* Ge3SiC4 (P-6m2): PBE0 calculated lowest direct bandgap 2.895 eV
* orthorhombic LiAuS (Cmcm): evGW0@PBEsol calculated lowest direct bandgap 2.647 eV
* BaBiO2Cl (Cmcm): hybrid DFT (HSE06) calculated lowest direct bandgap 4.375 eV; vs experiment: band gap 3.71 eV (powder, UV-vis diffuse reflectance)
* trigonal TlAlMo2O8 (P-3m1): hybrid DFT (HSE06) calculated lowest direct bandgap 5.317 eV
* monoclinic CsK2TlCl4 (P2/m): HISS calculated lowest direct bandgap 5.556 eV, Hill shear modulus 8.39 GPa, E_VRH 21.63 GPa, VRH Poisson's ratio 0.290, longitudinal acoustic velocity (polycrystalline average) 2.914 km/s, isotropic aggregate V_S 1.585 km/s
* tetragonal ZrPbO4 (I-4m2): DD-RSH-CAM calculated lowest direct bandgap 4.323 eV
* rhombohedral Cd3Zn2STe4 (R3m): DFT (PBEsol) calculated lowest direct bandgap 0.346 eV
* rhombohedral CaAgSeCl (R-3m), +3% equibiaxial strain in (0001), other strain components zero: revPBE0 calculated lowest direct bandgap 3.331 eV
* monoclinic CuAgGeS2Te (Cm): r2SCANh calculated lowest direct bandgap 1.139 eV
* trigonal Ba2SrO3 (P-3m1): r2SCAN0 calculated lowest direct bandgap 4.707 eV
* monoclinic SrH2PbO2BrCl (Cm), +2% uniaxial strain parallel to [100]: DFT-LDA calculated lowest direct bandgap 3.083 eV
* rhombohedral In3Ga5P2As6 (R3m), (0001) biaxial strain, ε = +0.8%: hybrid DFT (HSE06) calculated lowest direct bandgap 0.619 eV, E(ε) − E(0) 1.433 meV/atom, mean in-plane normal stress in the tension-positive convention 1.163 GPa
* alpha-SnS (Pnma): hybrid DFT (HSE06) calculated lowest direct bandgap 1.685 eV; vs experiment: smallest direct gap 1.23 eV (20 K, photoreflectance)
* tetragonal Cs2ZnSnTe4 (I-42m): DD-r2SCANH calculated lowest direct bandgap 2.591 eV
* trigonal Na3In3SeS5 (P31m), at 0.5 gigapascals: DD-r2SCANH calculated lowest direct bandgap 3.534 eV
* orthorhombic InSbS3 (Cmc2_1): DFT-LDA calculated lowest direct bandgap 1.125 eV